rhombohedral In5P4As (R3m, no. 160) (+1.5% biaxial strain in the (0001) plane) was studied in MACE-MPA-0 (machine-learned potential), where its volume equals 27.8 Å³ per atom.
Within PBEsol, orthorhombic Ti2NbCo8Cu (Pmm2, no. 25) is found to have a volume of 11.6 Å³ per atom.
C40 CrSi2 was studied in r2SCAN+rVV10, where its volume equals 11.5 Å³ per atom. Experimentally, CrSi2 (P6422) has a volume of 12.02 Å³/atom (diffraction).
Within LDA, tetragonal HgMgSeTe (P4/mmm, no. 123) is found to have a volume of 24.1 Å³ per atom.